Compound & Symmetry & Case & Theory & Remark & Result & lab value \\
\hline
tetragonal Fe3Co3Ni(1 1 0) surface & I4mm & film 3.5 angstroms in thickness & DFT (PBEsol) & - & work function 4.65 eV & - \\
Ti5Te8 & C2/m & neutral Ti interstitial, 26-atom cell & r2SCAN+SOC & - & mean density of states in a window of roughly ±0.4 eV centred on E_F 0.888 states/eV per atom & - \\
rock-salt cadmium(II) sulfide & - & - & DFT (r2SCAN) & - & a 16.36 Å & a = 5.464 Å (powder) \\
Ba2Mg4Sn3Ge & P-4m2 & neutral Sn vacancy (4-fold site), 30-atom cell & SOGGA & - & mean density of states in a window of roughly ±0.4 eV centred on E_F 0.300 states/eV per atom & - \\
hexagonal WSi2 & P6222 & K substituting for W, 1 in 9 & DFT-LDA & - & calculated energy gap between occupied and unoccupied states 0.000 eV & - \\
rhombohedral Sc2GeS & R-3m & As_S, sublattice concentration 1/7 & MACE-MPA-0 (machine-learned potential) & - & ΔE_sub 1.34 eV & - \\
Ta4CN & C2/m & (010) surface, 6.2 Å film & HISS & - & mean density of states in a window of roughly ±0.2 eV centred on E_F 0.545 states/eV per atom & - \\
Sc3AsSe2 & C2/m & (010) surface, 5.7 Å film & DFT (r2SCAN) & - & E_surf 1.27 J/m² & - \\
ThCr2Si2-type SrCo2Si2 & I4/mmm & (100) surface, 3.9 Å film & DFT (PBEsol) & - & work function 3.64 eV & - \\
monoclinic Cd3HgZn2Se6 & Cm & V_Se^0 (next to 1 Cd, 1 Hg and 2 Zn), simulation box of 36 atoms & hybrid DFT (HSE06) & - & calculated widest gap in the density of states around E_F 1.852 eV; calculated energy gap between occupied and unoccupied states 1.852 eV & - \\
RuFeIr4 & Pmmm & (110) surface, 4.4 Å film & DFT (r2SCAN) & doubtful: the cells may be in different spin or electronic states, so their differences needn't come from the stated change & net magnetization 0.48 μB per atom & - \\
orthorhombic SrRh2SiGe & Cmme & Sb_Si, sublattice concentration 1/6 & DFT (r2SCAN) & - & ΔE_sub 0.60 eV & - \\
tetragonal HfTi4N4 & I4/m & Ti_Hf^0, simulation box of 36 atoms & HISS & - & mean density of states in a window of roughly ±0.4 eV centred on E_F 0.359 states/eV per atom & - \\
tetragonal ordered In0.8Ga0.2As0.8Sb0.2(1 0 0) surface & I-4m2 & film 6.5 angstroms in thickness & DFT (r2SCAN) & - & avg. NN distance r_NN 2.611 Å; vertical distance between the film's topmost and bottommost nuclei 5.187 Å; minimum nearest-neighbour distance 2.457 Å & - \\
tetragonal Li2PbGeSe4 & I-42m & Ge_Li^0, simulation box of 32 atoms & hybrid DFT (HSE06) & - & calculated widest gap in the density of states around E_F 1.746 eV; calculated energy gap between occupied and unoccupied states 0.000 eV & - \\
rhombohedral BaOsF6(11-20) surface & R-3m & film 7.5 angstroms in thickness & r2SCAN+rVV10 & doubtful: it includes the strain energy of another functional's geometry & E_surf 0.37 J/m² & - \\